Computed values

At the DFT (LDA) level, rhombohedral Pt3Si2 in R-3m (remark: doubtful: it includes the strain energy of another functional's geometry) shows an energy of formation of -0.44 eV per atom.

At the DFT-PBEsol level, orthorhombic SnLi2K2Te4 in C222 shows an energy of formation of -0.75 eV per atom.

At the DFT-r2SCAN level, triclinic Zr3Y3Sb2As4 in P-1 shows a density of 6.292 g/cm³, a mean distance to the nearest neighbour of 2.781 Å, a lattice constant a of 7.024 Å, a lattice constant b of 7.033 Å, a lattice constant c of 7.065 Å and a mean distance from Sb to its 6 nearest neighbours of 2.970 Å.

At the Hartree-Fock+SOC level, orthorhombic zirconium(IV) nitride shows a volume of 12.8 Å³ per atom. When Zr3N4 (I-43d) is measured, the volume is 10.94 Å³/atom (diffraction).

According to OFR2, ZrCoZn in Cmcm has a density of states within about 0.2 eV of the Fermi level of 0.575 states/eV per atom.

At the optPBE-vdW level, orthorhombic ordered YPdCd0.5Hg0.5Ge2 in C222 shows an energy of formation of -0.44 eV per atom.

At the PBEsol+D3(BJ) level, rhombohedral CsAsTe2 in R3m shows a hole mass (harmonic mean over directions) of 0.870 m_e.

At the optB86b-vdW level, YNiCdSi2 in I-4m2 shows a volume of 17.2 Å³ per atom.

At the TM level, hexagonal MgGe5 in P-62m shows a density of states within about 0.2 eV of the Fermi level of 0.424 states/eV per atom.

At the PBE0 level, monoclinic Y2AsPSe8 in C2 shows a computed band gap of 1.89 eV.

According to DFT-r2SCAN, tetragonal Ca2Sr2Sb2S in I4/mmm has a mean electron mass of 0.28 electron masses.

According to DFT-r2SCAN, tetragonal ordered ZrSiTe0.5Se0.5 in P4mm (-1% (110) biaxial strain) has a density of states within about 0.2 eV of the Fermi level of 0.123 states/eV per atom, an energy relative to the unstrained cell of 2.059 meV/atom and a mean in-plane stress, positive in tension of -1.654 GPa.

According to DFT-PBEsol, orthorhombic MgCaBaTe3 in Cmcm has a lowest optical phonon at the zone centre (negative if imaginary) of 24.67 cm⁻¹, a mean electronic relative permittivity of 6.883 and a long-wavelength refractive index (mean over directions) of 2.623.

According to DFT-r2SCAN, orthorhombic titanium orthosilicate in Cmmm has an energy of formation of -3.08 eV per atom.

At the mBEEF level, rhombohedral Mo2V3 in R-3m (under 3 GPa) shows a computed band gap of 0.00 eV.

At the DFT-PBEsol level, hexagonal MoTiSi in P-62m shows an elastic constant C44 of 90.29 GPa, a Poisson's ratio (Hill average) of 0.311, a longitudinal speed of sound in a polycrystal of 6.950 km/s, a transverse speed of sound in a polycrystal of 3.639 km/s and an elastic Debye temperature of 494.4 K.

At the DFT-r2SCAN level, rhombohedral ordered CdS0.25Se0.5Te0.25 in R3m (remark: without LO-TO splitting) shows a top optical phonon of 269 cm⁻¹.

At the PET-OMAD-S (machine-learned potential) level, rock salt indium monoselenide in Fm-3m (ε_[001] = +1%, uniaxial) shows an energy relative to the unstrained cell of 0.468 meV/atom and a uniaxial stress, positive in tension of 0.599 GPa.

At the DFT-HSE06 level, Al4GeSnO10 in Amm2 shows a computed smallest direct gap of 5.470 eV.

According to r2SCANh, orthorhombic calcium indate in Cmcm (+1.5% (100) biaxial strain) has a computed band gap of 3.06 eV. Experimentally, unstrained CaIn2O4 (orthorhombic, Pnma) has a band gap of 3.88 eV (powder, diffuse reflectance).

According to N12, tetragonal PdIr in P4/mmm has a resistivity times mean free path, ρλ (mean over directions) of 4.907 10⁻¹⁶ Ω m², a resistivity times mean free path, ρλ (in the basal plane) of 4.889 10⁻¹⁶ Ω m², a resistivity times mean free path, ρλ (along c) of 4.942 10⁻¹⁶ Ω m², a Poisson's ratio (Hill average) of 0.307, a longitudinal speed of sound in a polycrystal of 4.970 km/s and a transverse speed of sound in a polycrystal of 2.624 km/s.

At the DFT-PBEsol level, YNiBi in P63/mmc shows a volume of 21.5 Å³ per atom.

According to DFT-r2SCAN, rhombohedral Cu2CaSi in R-3m has a resistivity at 300 K of 17.2 μΩ cm.

According to SOGGA11, Cs2TeBr4I2 in I4/mmm has a computed smallest direct gap of 2.361 eV.